Calculated properties

According to HSE06+D3, C2 Hg1 N2 S2 in C2/m, No. 12 has a lattice constant a of 10.90 Å, a lattice constant b of 4.064 Å, a lattice constant c of 6.566 Å, a density of 3.631 g/cm³, a mean distance to the nearest neighbour of 1.481 Å and a β of the conventional cell of 94.93 °. As measured, C2 Hg1 N2 S2 (C2/m) has a = 10.878, b = 4.042, c = 6.435 Å (single crystal, single-crystal diffraction, on the paper's own axes) and a density of 3.71 g/cm³ (monoclinic, 298 K). At the MACE-MPA-0 (machine-learned potential) level, ZrPd2PtSi4 in Pm shows a shear modulus (Hill average) of 43.07 GPa, a Young's modulus (Hill average) of 115.6 GPa, a Poisson's ratio (Hill average) of 0.342, a longitudinal speed of sound in a polycrystal of 4.722 km/s, a transverse speed of sound in a polycrystal of 2.314 km/s and an elastic Debye temperature of 308.5 K. According to DFT-PBEsol, Ag1 Au1 Cs2 Te2 in P-6m2, No. 187 has a shear modulus (Hill average) of 14.56 GPa, a Young's modulus (Hill average) of 37.47 GPa, an elastic constant C11 of 68.85 GPa, an elastic constant C12 of 38.14 GPa, an elastic constant C13 of 11.36 GPa and an elastic constant C33 of 33.74 GPa. According to mBEEF, Sr2Pt3LiAs4 in P-4m2 (remark: doubtful: it includes the strain energy of another functional's geometry) has a formation energy of -0.96 eV per atom. At the MS-B86bl level, D022 ZrAl3 in I4/mmm shows a volume of 17.7 Å³ per atom. At the DFT-HSE06 level, Fe1 Nb1 O6 Pb2 in Fm-3m, No. 225 (+2.4% uniaxial strain along [110], other dimensions held) (remark: not the ground state) shows a net magnetic moment of 0.50 μB per atom. At the r2SCAN+D3(BJ) level, S2 Se4 Ti2 W1 in P3m1, No. 156 (-2% biaxial strain in the (0001) plane) shows a calculated band gap of 0.00 eV. At the r2SCAN+rVV10+SOC level, C<sub>4</sub>H<sub>6</sub>N<sub>2</sub>S<sub>2</sub>Sn in Pmmn, No. 59 (at 1 GPa) shows a volume of 12.7 Å³ per atom. When C4H6N2S2Sn (Pmmn) at ambient pressure is measured, the volume is 13.92 Å³/atom (174 K, diffraction). At the SevenNet-0 (machine-learned potential) level, Nb1 Ni3 in R-3m, No. 166 shows a volume of 12.3 Å³ per atom. Experimentally, Nb1 Ni3 (Pmmn) has a volume of 12.32 Å³/atom (diffraction). According to PET-OMat-S (machine-learned potential), Ag3 Au2 Co1 Sn8 in Pm, No. 6 has a shear modulus (Hill average) of 14.52 GPa, a Young's modulus (Hill average) of 40.42 GPa, a Poisson's ratio (Hill average) of 0.392, a longitudinal speed of sound in a polycrystal of 3.069 km/s, a transverse speed of sound in a polycrystal of 1.294 km/s and an elastic Debye temperature of 151.9 K. At the WC level, TiTaNiAl5 in P4/mmm (remark: doubtful: it includes the strain energy of another functional's geometry) shows a formation energy of -0.26 eV per atom. At the DFT-PBEsol level, Ga2 Mg1 O6 Sn1 in R3, No. 146 shows an onset of strong absorption (10 per μm) of 3.759 eV, a reflectance at 589 nm of 13.46 %, a refractive index at 589 nm of 2.159, an extinction coefficient at 589 nm of 0.000, a refractive index at 193 nm of 2.423 and an extinction coefficient at 193 nm of 0.800.